Computed values

Crystal & Symmetry & expt. & Method & Volume [Å³/atom] \\
\hline
Bi$_2$CoMnO$_6$ & P2$_1$/c & - & r²SCAN & 12 \\
TaWB$_2$ & Amm2 & - & r²SCAN & 11 \\
LiRh & P-6m2 & - & r²SCAN & 13 \\
chromium tetrafluoride & P4$_1$2$_1$2 & CrF4 (C2/c): volume = 12.42 Å³/atom (diffraction) & r²SCAN & 12 \\
MnO(SeO4) & C2/c & - & r²SCAN+U & 12 \\
MgSnAsP & Pna2$_1$ & - & r²SCAN & 26 \\
YAg3O & P4/nmm & - & r²SCAN & 19 \\
sodium plumbate & Immm & - & r²SCAN & 13 \\
Ba$_2$ErInSe$_3$S$_2$ & Cmc2$_1$ & - & GGA-PBE & 29 \\
V$_{11}$FeB$_8$ & P2/m & - & r²SCAN & 10 \\
(CO$_2$)(C$_3$N$_3$Cl$_3$) & Imm2 & - & r²SCAN+D4 & 18 \\
tin disulfide & P-3m1 & - & GGA-PBE & 28 \\
Cs$_3$RbAl$_4$Cl$_{16}$ & Pm & - & r²SCAN & 32 \\
Pd$_3$Sb & Cmcm & - & GGA-PBEsol & 16 \\
Na$_2$WTcO$_6$ & P2$_1$/c & - & r²SCAN+rVV10 & 11 \\
ScZr8Cd & P21/m & - & r²SCAN & 23 \\
MgNiSiO$_4$ & Imma & - & r²SCAN+U & 9 \\
La$_4$BiO$_4$Cl & Cmmm & - & r²SCAN+rVV10 & 22 \\
RaAl$_2$O$_4$ & I-4 & - & r²SCAN & 17 \\
SbO$_2$F & Pnma & - & GGA-PBEsol & 14 \\
SrRh2B2 & Fddd & volume = 15.02 Å³/atom (diffraction) & r²SCAN & 15 \\
La$_2$SbI$_2$ & P-3m1 & - & r²SCAN & 41 \\
rubidium nickel chloride & Pm-3m & RbNiCl3 (P63/mmc): volume = 24.74 Å³/atom (diffraction) & r²SCAN+U+rVV10 & 23 \\
RbTlRe$_2$O$_8$ & I-4 & - & r²SCANh & 18 \\